Simulation summary

ordered Cd0.5Zn0.5Se0.5Te0.5 (No. 24), Sb incorporated on the Se sublattice (site 2 of 2), 1 in 8; PET-OMat-S (machine-learned potential); substitution energy E_sub: 1.7 eV
PtS2Cl2 (No. 12); HSE06+D3; unit-cell edge length a: 13.84 Å; lattice parameter b: 3.584 Å; lattice parameter c: 4.314 Å; density ρ: 5.185 g cm⁻³; average nearest-neighbor distance: 2.212 Å; conventional-cell β: 98.72 °
Al6CuAgNi2 (No. 156), (11-20) slab, 6.2 Å film; MACE-MPA-0 (machine-learned potential); surface energy γ: 1.2 J m⁻²
ordered W0.5Mo0.5Al (No. 99), (110) slab, 6.8 Å film; r2SCAN+rVV10; N(E) within ~0.2 eV of EF: 0.657 states/eV per atom
Al4CuCoRu2 (No. 99), (110) slab, 10.5 Å film; PBEsol; electron work function: 4.8 eV
ordered W0.5Mo0.5Si0.5Ge1.5 (No. 8); vdW-DF3-opt2 (remark: doubtful: it includes the strain energy of another functional's geometry); ΔEf: -0.1 eV/atom
Mg2HfZn3, (101) film, about 12 Å thick ({310} on the underlying cubic axes), with Ca for the outermost Mg; optB88-vdW; calculated VBM–CBM gap: 0.0 eV
NiHf2C (No. 63), (110) slab, 9.8 Å film; PBEsol; N(E) within ~0.2 eV of EF: 0.613 states/eV per atom
cubic perovskite CdRbF3; PBEsol; unit-cell edge length a: 4.422 Å; density ρ: 4.895 g cm⁻³; average nearest-neighbor distance: 2.394 Å; mean interatomic distance between rubidium and its 12 nearest neighbouring atoms: 3.127 Å; vs measured: a = 4.398 Å, density 4.971 g/cm³ (perovskite (cubic), 298 K, X-ray)
YAuSi (Pnma), neutral H interstitial, 24-atom cell, from the pure elements; HSE06 (remark: doubtful: it includes the strain energy of another functional's geometry); formation energy: 0.0 eV
ZnPt6W (No. 123), neutral antisite Pt on the Zn sublattice, 32-atom cell, from the pure elements; r2SCAN; formation energy: 1.7 eV
TlFrCl3 (No. 148), Rb incorporated on the Fr sublattice, 1 in 6; PBE0-1/3 (remark: doubtful); calculated largest energy gap near the Fermi level: 3.579 eV
Zn4Pd4Ba3 (No. 217), (001) slab, 7.9 Å film; optB88-vdW; electron work function: 3.9 eV
InCuPtHf (No. 216); r2SCAN; N(E) within ~0.4 eV of EF: 0.334 states/eV per atom
Ta3SrO6 (No. 160); HSE06; N(E) within ~0.4 eV of EF: 0.294 states/eV per atom
ordered Cs0.5Rb0.5MgP (No. 99); HSE06; density ρ: 3.222 g cm⁻³; average nearest-neighbor distance: 2.936 Å; mean interatomic distance between cesium and its 18 nearest neighbouring atoms: 4.001 Å; mean interatomic distance between rubidium and its 18 nearest neighbouring atoms: 3.947 Å
Ta2SrO6 (No. 162), (11-20) slab, 10.6 Å film; HISS; calculated minimum direct band gap: 6.690 eV; vs measured: bulk Ta2SrO6 (orthorhombic, Pnma): band gap 4.4 eV
Zn2Pt3La2 (No. 11), neutral La vacancy (12-fold site), 28-atom cell; PBEsol; mean outward relaxation of the nearest neighbours around the defect: -0.117 Å; greatest distance moved by any host atom: 0.289 Å
Sn4PtIrCa2 (No. 38); HISS+SOC; calculated VBM–CBM gap: 0.0 eV
SnAu3Sb2 (No. 139), neutral Au vacancy (next to 2 Sb and 4 Sn), 30-atom cell, from the pure elements; LDA (remark: doubtful: it includes the strain energy of another functional's geometry); formation energy: 0.9 eV
IrZrAs (No. 157), Ge incorporated on the As sublattice (next to 3 Ir and 6 Zr), 1 in 9; r2SCAN (remark: doubtful: the average over energy may be far from the value at the Fermi level itself, and can even change the other way); N(E) within ~0.4 eV of EF: 0.562 states/eV per atom
Y2Mg3 (No. 123), (110) slab, 10.5 Å film; r2SCAN; N(E) within ~0.2 eV of EF: 1.000 states/eV per atom
Si6Ge5Sn (No. 115), neutral H interstitial, 24-atom cell, from the pure elements; SG4 (remark: doubtful: it includes the strain energy of another functional's geometry); formation energy: 1.2 eV
Co2RhHf3 (No. 123), neutral Co vacancy, 24-atom cell, from the pure elements; r2SCAN+rVV10; formation energy: 2.0 eV
Na5HCl4 (No. 139), (100) slab, 7.8 Å film; HSE06; calculated minimum direct band gap: 4.809 eV
IrZr2 (No. 140), neutral Ir interstitial, 24-atom cell, Zr-rich; PBEsol; formation energy: 2.4 eV
RuK2Cl4Br2 (No. 139), (100) slab, 10.4 Å film; r2SCAN+D3(BJ)-ATM; electron affinity: 5.9 eV
WSr2O5 (No. 5); LDA; calculated VBM–CBM gap: 3.5 eV; vs measured: WSr2O5 (Pna21): band gap 4.0 eV (powder, UV-vis diffuse reflectance)
Al6Ga2Co (No. 71), (001) slab, 18.7 Å film; r2SCAN; average nearest-neighbor distance: 2.430 Å; z_max − z_min of the slab's atomic positions: 16.98 Å; shortest interatomic distance d_min: 2.344 Å
InGaAlSb3 (Cm), neutral Ga vacancy, 36-atom cell, from the pure elements; LDA (remark: doubtful: it includes the strain energy of another functional's geometry); formation energy: 2.4 eV
WTaC (No. 164), neutral C vacancy (next to 6 W), 48-atom cell, from the pure elements; PBEsol; formation energy: 0.6 eV
ZnNiCoZr (No. 216); HSE06; N(E) within ~0.4 eV of EF: 0.564 states/eV per atom